r²SCAN predicts that C40 NbSi2 has a compression modulus of 184 GPa. When it is measured, the bulk modulus is 191.5 GPa (single crystal, resonant ultrasound spectroscopy).
r2SCAN+rVV10 gives Ag9MgAl7Se16 (space group No. 218) a compression modulus of 63 GPa.